BaCaSi (Pnma) / LAK / average volume per atom 33.3 Å3/atom
Ag3F2 (Immm) / r2SCAN meta-GGA / average volume per atom 14.3 Å3/atom
silver tetrathiophosphate (Pmn2_1) / r2SCAN meta-GGA / average volume per atom 21.5 Å3/atom [experiment: volume 21.32 Å³/atom (diffraction)]
HfSc2Se4 (Cmmm) / r2SCAN meta-GGA / average volume per atom 22.5 Å3/atom
dilithium chromate (R-3) / r2SCAN meta-GGA / average volume per atom 12.4 Å3/atom [experiment: volume 12.68 Å³/atom (diffraction)]
AsHgNa (Cmcm) / r2SCAN+rVV10 / average volume per atom 25.8 Å3/atom
As2InK2Na (Ibam) / r2SCAN+rVV10 / average volume per atom 28.7 Å3/atom [experiment: volume 29.26 Å³/atom (diffraction)]
potassium calcium bromide (Cmcm) / r2SCAN+rVV10 / average volume per atom 31.4 Å3/atom
Po6SrTe2 (P2_1) / r2SCAN meta-GGA / average volume per atom 38.5 Å3/atom
Ta4PTe4 (Pmmn) / r2SCAN+rVV10 / average volume per atom 24.7 Å3/atom
marcasite-type iron diphosphide (Pnnm) / r2SCAN+rVV10 / average volume per atom 12.5 Å3/atom
Bi2F4O2Sr (I4/mmm) / DFT (PBEsol) / average volume per atom 15.3 Å3/atom
GaNaS (Cmcm) / r2SCAN meta-GGA / average volume per atom 20.8 Å3/atom
BrMg2P (I-42d) / r2SCAN+rVV10 / average volume per atom 26.7 Å3/atom
ReNiRu2 (Cmcm) / r2SCAN meta-GGA / average volume per atom 13.0 Å3/atom
NaBP2O7 (Cmce) / r2SCAN+rVV10 / average volume per atom 14.1 Å3/atom
AlK4NaS4 (I222) / HSE06 hybrid DFT / average volume per atom 28.4 Å3/atom
ScInS2 (R-3m) / optB86b-vdW / average volume per atom 22.2 Å3/atom
GaLa3 (Pm-3m) / r2SCAN meta-GGA / average volume per atom 30.1 Å3/atom
MgZn2-type CaCd2 / r2SCAN meta-GGA / average volume per atom 24.9 Å3/atom
AgS2Sc (Fd-3m) / r2SCAN meta-GGA / average volume per atom 19.4 Å3/atom
C2CaNi (P4/mmm) / r2SCAN meta-GGA / average volume per atom 15.9 Å3/atom
YMgSnH (P-6m2) / r2SCAN meta-GGA / average volume per atom 19.3 Å3/atom
joséite-B (Bi4STe2) / optB86b-vdW / average volume per atom 32.5 Å3/atom